Ga substituting for Al in zinc-blende AlAs in F-43m (1 in 27) was studied in HSE06 hybrid DFT, where its computed widest gap near the Fermi level equals 2.405 eV and its computed gap between filled and empty levels equals 2.405 eV. When undoped AlAs (F-43m) is measured, the band gap is 2.15 eV (300 K).
The (11-20) surface of Cd5SSe2Te2 in R3m (8.9 Å film) was studied in Stillinger-Weber (force field), where its surface energy equals 0.67 J/m².
Within PET-OMAD-S+D3(BJ) (machine-learned potential), ZrHf$_2$S$_4$Te$_2$ in C2/m is found to have a formation energy of -1.40 eV per atom.
The (010) surface of AlBN2 in Cm (8.2 Å film) was studied in DFT (PBEsol), where its ionization potential equals 4.81 eV.
Within PET-OMat-S (machine-learned potential), the (11-20) surface of CoRhAl4 in R-3m (8.1 Å film) is found to have a surface energy of 1.37 J/m².
the indium gallium arsenide InGaAs$_2$ in C2 was studied in DFT (PBE), where its lattice constant a equals 13.32 Å, its lattice constant b equals 5.959 Å, its lattice constant c equals 8.466 Å, its density equals 5.220 g/cm³, its mean distance to the nearest neighbour equals 2.543 Å and its β of the conventional cell equals 108.2 °.
Within r2SCAN meta-GGA, a nanosheet of MoW$_2$S$_3$Se$_3$ (remark: doubtful) is found to have an ionization potential of 5.55 eV.
Within DFT-LDA, the (11$\bar{2}$0) facet of intermetallic Nb$_3$W$_2$Mo in P3m1 (4.6 Å film) is found to have a work function of 4.67 eV.
Within DFT (PBE), Vac$_{Pd}^{0}$ in iridium palladium germanide IrPdGe in P4/nmm (24-atom cell) is found to have a largest shift of a host atom of 0.224 Å.
Within DFT (PBE), a nanosheet of Zr$_2$Hf$_2$Te$_5$Se$_3$ is found to have a work function of 4.89 eV.
Within PET-MAD-S 1.6 (machine-learned potential), alpha-copper indium diselenide is found to have a volume of 24.6 Å³ per atom. In the lab, it shows a volume of 24.24 Å³/atom (diffraction).
ZnMgGe$_2$O$_6$ in R3 was studied in DFT (PBE), where its lattice constant a equals 5.025 Å, its lattice constant c equals 14.01 Å, its density equals 5.380 g/cm³, its mean distance to the nearest neighbour equals 1.923 Å and its mean distance from Ge to its 6 nearest neighbours equals 1.933 Å.
The (110) facet of intermetallic Fe$_5$PtNi$_4$ in P4/mmm (3.6 Å film) was studied in DFT (PBEsol), where its density of states within about 0.2 eV of the Fermi level equals 1.061 states/eV per atom, its spin polarisation near the Fermi level equals -58.93 % and its largest spin moment on one atom equals 2.915 μB.
Within GLLB-SC, HInO$_2$ in Pmn2$_1$ is found to have a computed smallest direct gap of 4.146 eV. When it is measured, the optical gap is 3.7 eV (at an unstated temperature, by diffuse reflectance, on a powder).
The (110) surface of CsRbGeF6 in F-43m (9.5 Å film) was studied in HSE06@PBE, where its ionization potential equals 10.02 eV.
The (11$\bar{2}$0) facet of gallium indium arsenide Ga$_2$In$_3$As$_5$ in R3m (6.3 Å film) was studied in DFT-LDA (remark: doubtful: it includes the strain energy of another functional's geometry), where its surface energy equals 0.71 J/m².